Task: estimate the HSE06 result for Ti3Pt2Al (space group P4/mmm).
Answer: N(E) within ~0.2 eV of E_F 0.761 states/eV per atom, shear modulus (VRH average) 72.88 GPa, Hill-averaged Young's modulus 192.0 GPa, second-order elastic constant C11 237.7 GPa, second-order elastic constant C12 172.2 GPa and second-order elastic constant C13 119.5 GPa

Task: estimate the PBEsol result for BaSr₂MgSi₂O₈ (space group P-3m1, #164).
Answer: cell volume per atom 13 Å^3/atom

Q: What does PET-MAD-S 1.6 (machine-learned potential) give for SrZnPt₂Sn (space group I-4m2, #119) (remark: without LO-TO splitting)?
A: The highest optical phonon frequency at Γ is 177 1/cm.

Q: What does r²SCAN give for RhB (space group I4₁md, #109)?
A: The in-plane ρλ product is 18.54 10⁻¹⁶ Ω m² and the c-axis resistivity–mean free path product is 18.80 10⁻¹⁶ Ω m².

Q: What does optB88-vdW give for KInSe2 (space group P-3m1)?
A: The ΔE_f is -0.9 eV/atom.

Task: estimate the HSE06 result for B3N2As (space group I-4m2) (-3.6% uniaxial strain along [001]).
Answer: calculated minimum direct band gap 2.056 eV

Q: What does PBEsol give for BaIn₂O₄ (space group I4₁/amd, #141)?
A: The bulk elastic modulus is 117 GPa.

Task: estimate the PBEsol result for La₂CaNi₂ (space group Cmmm, #65).
Answer: bulk resistivity at room temperature 43 uOhm cm

Q: What does PBEsol give for hcp Ti?
A: The a is 2.902 Å, the c is 4.586 Å, the density ρ is 4.752 g/cm³ and the ⟨d_NN⟩ is 2.840 Å.
As measured, it has a = 2.95, c = 4.71 Å (hcp) and a density of 4.54 g/cm³ (α (hcp), 293 K).

Q: What does WC give for Ga2AlAsSb2 (space group Imm2)?
A: The cell volume per atom is 27 Å^3/atom.

Task: estimate the r²SCAN result for BaSnZnSb₂ (space group Cmc2₁, #36) (at 1 GPa).
Answer: lowest zone-centre optic mode frequency (negative when imaginary) 46.17 1/cm

Q: What does PET-OMat-S (machine-learned potential) give for Ba₂Te₂SeS (space group P1, #1) (+2.4% biaxial (001) strain at constant perpendicular cell length)?
A: The lowest zone-centre optic mode frequency (negative when imaginary) is 23.02 1/cm.

Task: estimate the PBEsol result for hcp Co (space group P63/mmc).
Answer: a 2.456 Å, c 3.969 Å, density ρ 9.437 g/cm³, ⟨d_NN⟩ 2.439 Å and mean separation ⟨d⟩ between cobalt and its 12 closest neighbors 2.448 Å
Experimentally, it has a = 2.51 Å (hcp, 298 K) and a density of 8.89 g/cm³ (hexagonal, 293 K).

Task: estimate the PBEsol result for TiMo₂Cu (space group F-43m, #216).
Answer: bulk elastic modulus 206 GPa

Q: What does r²SCAN give for CSi₃ (space group Cm, #8) (remark: without LO-TO splitting)?
A: The highest optical phonon frequency at Γ is 738 1/cm.

Task: estimate the PBEsol result for TaNbCN (space group Pmma, #51).
Answer: ΔE_f -0.9 eV/atom

Task: estimate the PBEsol result for Mn₄Pt₄BiSb₃ (space group P-43m, #215).
Answer: lowest zone-centre optic mode frequency (negative when imaginary) 67.97 1/cm

Task: estimate the LDA result for Mg₃Cu₃In (space group R-3m, #166) (remark: doubtful).
Answer: N(E) within ~0.2 eV of E_F 0.316 states/eV per atom

Q: What does HSE06 give for Sr₃Fe₂O₅ (space group Immm, #71) (at 2 GPa)?
A: The maximum local spin moment is 3.547 μ_B.
In the lab, Sr3Fe2O5 (Immm) at ambient pressure shows an ordered moment of 2.76 μB (for Fe, 1.4 K, neutron powder diffraction).

Q: What does HSE06 give for Rb₄HClBr₂ (space group P2/m, #10) (uniaxial [001] strain of -3%, laterally clamped)?
A: The ⟨d_NN⟩ is 3.231 Å, the d_min(Cl–first shell) is 3.239 Å and the largest Cl–ligand distance in the first coordination shell is 3.292 Å.

Task: estimate the r²SCAN result for InB₃P₃Sb (space group R3m, #160).
Answer: cell volume per atom 16 Å^3/atom

Task: estimate the PBEsol result for Ga3Al2P2Sb3 (space group R3m) (-0.5% biaxial strain in the (0001) plane) (remark: without LO-TO splitting).
Answer: highest optical phonon frequency at Γ 375 1/cm

Q: What does r²SCAN give for CsRbSb2STe3 (space group P1)?
A: The calculated band-gap energy is 1.4 eV.

Q: What does PBEsol give for Co₂N (space group Pnnm, #58) ([010]–[100] shear strain: +3.6%) (remark: without LO-TO splitting)?
A: The highest optical phonon frequency at Γ is 694 1/cm.